When V2CTe in P63/mmc, no. 194 is calculated with DFT-LDA, the average volume per atom is 13.2 Å3/atom.
We ran GGA-PBEsol on ordered Hf0.5Zr1.5MoSi2 in Amm2, no. 38 (ε_biax = +2% in the (001) plane) and found that its electronic density of states near the Fermi level (within about 0.2 eV) is 0.378 states/eV per atom, its energy difference ΔE with respect to the unstrained lattice is 13.62 meV atom⁻¹ and its average in-plane normal stress (+ tensile, − compressive) is 6.297 GPa.
When WMo3S6Se2 in Imm2 (at 1 GPa) is calculated with GFN1-xTB (tight binding) (remark: doubtful: it relaxed to a cell whose proportions differ from the given one's by over 8%), the m_e* is 0.84 m0.
We ran BEEF-vdW on MgZrZn in P4/nmm (remark: doubtful) and found that its Hill-averaged shear modulus G_H is 37.37 GPa, its Poisson's ratio (Voigt–Reuss–Hill average) is 0.261, its longitudinal wave velocity of the polycrystalline aggregate is 4.804 km/s, its transverse sound velocity v_t of the polycrystalline aggregate is 2.731 km/s and its Debye temperature Θ_D from the average sound velocity is 333.1 K.
We ran TASK on ZrAl4GeS10 in Amm2, no. 38 (ε_biax = -0.5% in the (100) plane) and found that its directionally averaged hole effective mass (harmonic mean) is 0.577 m0.
When ordered In0.25Ga0.375Al0.375As in P3m1, no. 156 (P3m1 atomic arrangement with 30% mixed pairs) is calculated with GGA-PBEsol, the formation energy from the elements is -0.30 eV/atom.
We ran r2SCAN meta-GGA on Mo2VHfN2 in Amm2, no. 38 and found that its average volume per atom is 12.6 Å3/atom.
We ran HSE06+D3 on 2H-WS2 and found that its average volume per atom is 18.0 Å3/atom. In the lab, it shows a volume of 17.68 Å³/atom (diffraction).